formula & space group & system & method & remark & result & experiment \\
\hline
Ag$_{2}$SrSi$_{2}$ & I4/mmm & pressure: 2 GPa & LDA & - & density of electronic states g(E) within roughly 0.2 eV on either side of the Fermi level 0.277 states/eV per atom & - \\
GeSb$_{2}$Se$_{4}$ & R$\bar{3}$m & -1.5% isotropic strain within the (0001) plane & r2SCAN & doubtful & density of electronic states g(E) within roughly 0.2 eV on either side of the Fermi level 0.357 states/eV per atom & - \\
AlInNSb & P3m1 & uniaxial [0001] strain of +2%, laterally clamped & PBE & - & density of electronic states g(E) within roughly 0.2 eV on either side of the Fermi level 0.243 states/eV per atom; total energy per atom referenced to zero strain 3.574 meV atom⁻¹; uniaxial tensile stress (negative in compression) 2.515 GPa & - \\
VTi$_{2}$Hf$_{2}$N$_{5}$ & I4/mmm & pressure: 16 GPa & PBEsol & - & density of electronic states g(E) within roughly 0.2 eV on either side of the Fermi level 0.448 states/eV per atom & - \\
Al$_{6}$Sn & C2/m & - & PBE & doubtful: the k-mesh, or the interpolation on it, may be too coarse & density of electronic states g(E) within roughly 0.2 eV on either side of the Fermi level 0.439 states/eV per atom & - \\
Ni$_{2}$Pt$_{3}$Ru$_{5}$ & P2/m & constrained to the Fe$_{5}$Pt$_{3}$Ni$_{2}$ lattice & LDA & doubtful & density of electronic states g(E) within roughly 0.2 eV on either side of the Fermi level 1.162 states/eV per atom & - \\
CrGeTe$_{2}$ & Pnnm & +1.6% isotropic strain within the (001) plane & PBE & - & density of electronic states g(E) within roughly 0.2 eV on either side of the Fermi level 0.260 states/eV per atom; electron spin polarization in an energy window around E$_{F}$ 97.56 %; largest local magnetic moment (spin contribution) 3.451 μB; total energy per atom referenced to zero strain 2.679 meV atom⁻¹; avg. in-plane stress (+ = tension) 1.169 GPa & - \\
ordered Hf$_{0.4}$Zr$_{0.6}$N & R$\bar{3}$m & under uniaxial strain of -2.4% in the [1$\bar{1}$00] direction & PBEsol & - & density of electronic states g(E) within roughly 0.2 eV on either side of the Fermi level 0.317 states/eV per atom; total energy per atom referenced to zero strain 7.470 meV atom⁻¹; uniaxial tensile stress (negative in compression) -8.808 GPa & - \\
Sn$_{4}$CuAu$_{3}$ & C2/m & - & PBEsol & - & density of electronic states g(E) within roughly 0.2 eV on either side of the Fermi level 0.329 states/eV per atom & - \\
K2TlIn & F-43m & - & PBE+SOC & - & density of electronic states g(E) within roughly 0.2 eV on either side of the Fermi level 0.207 states/eV per atom; ⟨v$_{F}$⟩ 4.764 10⁵ m/s & - \\
FeAuNi2 & Pmma & - & PBE & - & density of electronic states g(E) within roughly 0.2 eV on either side of the Fermi level 0.943 states/eV per atom; electron spin polarization in an energy window around E$_{F}$ -65.00 %; largest local magnetic moment (spin contribution) 2.929 μB & - \\
W3Ta5 & P2/m & on the lattice of W3Mo5 & PBE & - & density of electronic states g(E) within roughly 0.2 eV on either side of the Fermi level 0.740 states/eV per atom & - \\
AlRuLa$_{2}$O$_{6}$ & P4/mmm & - & PBE & - & density of electronic states g(E) within roughly 0.2 eV on either side of the Fermi level 0.312 states/eV per atom; electron spin polarization in an energy window around E$_{F}$ -19.24 %; largest local magnetic moment (spin contribution) 0.423 μB & - \\
Al$_{6}$MoNb & P$\bar{6}$m2 & pressure: 2.5 GPa & PBEsol & - & density of electronic states g(E) within roughly 0.2 eV on either side of the Fermi level 0.631 states/eV per atom & - \\
Li$_{2}$F & P$\bar{3}$m1 & - & PBE+SOC & - & density of electronic states g(E) within roughly 0.2 eV on either side of the Fermi level 0.135 states/eV per atom & - \\
HgCu$_{3}$C & Pm$\bar{3}$m & (001) biaxial strain, ε$_{∥}$ = +2.4%, ε$_{⊥}$ = 0 & PBE & - & density of electronic states g(E) within roughly 0.2 eV on either side of the Fermi level 0.337 states/eV per atom; total energy per atom referenced to zero strain 13.13 meV atom⁻¹; avg. in-plane stress (+ = tension) 6.401 GPa & - \\
TiOCl & - & free-standing 2D crystal, -2.4% in-plane biaxial strain & PBEsol & - & density of electronic states g(E) within roughly 0.2 eV on either side of the Fermi level 0.465 states/eV per atom; total energy per atom referenced to zero strain 13.09 meV atom⁻¹; average in-plane stress (tensile positive) -3.931 N/m & - \\
V$_{2}$CaAs$_{2}$ & P$\bar{3}$m1 & (0001) biaxial strain, ε$_{∥}$ = +1.5%, ε$_{⊥}$ = 0 & LDA & - & density of electronic states g(E) within roughly 0.2 eV on either side of the Fermi level 0.477 states/eV per atom; total energy per atom referenced to zero strain 6.295 meV atom⁻¹; avg. in-plane stress (+ = tension) 3.475 GPa & - \\
Zr4In2CN & P-3m1 & - & r2SCAN & - & density of electronic states g(E) within roughly 0.2 eV on either side of the Fermi level 0.339 states/eV per atom & - \\
AuCu$_{2}$Ag & P3m1 & -1.2% isotropic strain within the (10$\bar{1}$0) plane & revPBE & - & density of electronic states g(E) within roughly 0.2 eV on either side of the Fermi level 0.303 states/eV per atom; ⟨v$_{F}$⟩ 11.12 10⁵ m/s; avg. in-plane stress (+ = tension) -1.714 GPa & - \\
SnVS$_{2}$Se$_{2}$ & P3m1 & -0.8% isotropic strain within the (0001) plane & PBE+D3(BJ) & - & density of electronic states g(E) within roughly 0.2 eV on either side of the Fermi level 0.352 states/eV per atom; electron spin polarization in an energy window around E$_{F}$ 73.14 %; largest local magnetic moment (spin contribution) 1.148 μB; total energy per atom referenced to zero strain 1.125 meV atom⁻¹; avg. in-plane stress (+ = tension) -1.103 GPa & - \\
BiZnCu$_{6}$ & Pmm2 & -2% isotropic strain within the (010) plane & PBE & - & density of electronic states g(E) within roughly 0.2 eV on either side of the Fermi level 0.302 states/eV per atom; total energy per atom referenced to zero strain 1.988 meV atom⁻¹; avg. in-plane stress (+ = tension) -0.896 GPa & - \\
Sn2Si2Ge3C & Cm & - & r2SCAN & - & density of electronic states g(E) within roughly 0.2 eV on either side of the Fermi level 0.153 states/eV per atom & - \\
Zr2TiPtSi4 & Pm & - & PBEsol & - & density of electronic states g(E) within roughly 0.2 eV on either side of the Fermi level 0.428 states/eV per atom & - \\
ZrTmSb & I4/mmm & under uniaxial strain of +3.6% in the [110] direction & PBEsol & - & density of electronic states g(E) within roughly 0.2 eV on either side of the Fermi level 3.737 states/eV per atom; electron spin polarization in an energy window around E$_{F}$ -74.21 %; largest local magnetic moment (spin contribution) 1.283 μB; total energy per atom referenced to zero strain 9.933 meV atom⁻¹; uniaxial tensile stress (negative in compression) 3.786 GPa & - \\
Co2NiCu & P-6m2 & - & r2SCAN & - & density of electronic states g(E) within roughly 0.2 eV on either side of the Fermi level 0.920 states/eV per atom; ⟨v$_{F}$⟩ 3.181 10⁵ m/s; electron spin polarization in an energy window around E$_{F}$ -70.08 %; largest local magnetic moment (spin contribution) 1.970 μB & - \\
CSi$_{7}$ & R3 & - & GFN1-xTB (tight binding) & - & density of electronic states g(E) within roughly 0.2 eV on either side of the Fermi level 0.141 states/eV per atom & - \\
ε-SnCu$_{3}$ & Pmmn & under uniaxial strain of -2% in the [001] direction & PBEsol & - & density of electronic states g(E) within roughly 0.2 eV on either side of the Fermi level 0.262 states/eV per atom; total energy per atom referenced to zero strain 1.791 meV atom⁻¹; uniaxial tensile stress (negative in compression) -1.773 GPa & - \\
Fe3Ge & Pm-3m & -1% uniaxial strain along [110] & PBE & - & density of electronic states g(E) within roughly 0.2 eV on either side of the Fermi level 0.712 states/eV per atom; ⟨v$_{F}$⟩ 2.470 10⁵ m/s; electron spin polarization in an energy window around E$_{F}$ -62.92 %; largest local magnetic moment (spin contribution) 2.148 μB & unstrained Fe3Ge (Pm-3m): ordered moment = 2.2 μB (for Fe, magnetization and Mossbauer spectroscopy) \\
MgGePBi & R3m & under uniaxial strain of +1.6% in the [1$\bar{1}$00] direction & PBE+SOC & doubtful & density of electronic states g(E) within roughly 0.2 eV on either side of the Fermi level 0.388 states/eV per atom & - \\
Zr$_{2}$CN & R$\bar{3}$m & under uniaxial strain of -0.75% in the [11$\bar{2}$0] direction & LDA & - & density of electronic states g(E) within roughly 0.2 eV on either side of the Fermi level 0.250 states/eV per atom; ⟨v$_{F}$⟩ 8.268 10⁵ m/s & - \\
AuBiAsBr & R3m & - & PBE+D3(BJ) & - & density of electronic states g(E) within roughly 0.2 eV on either side of the Fermi level 0.140 states/eV per atom & - \\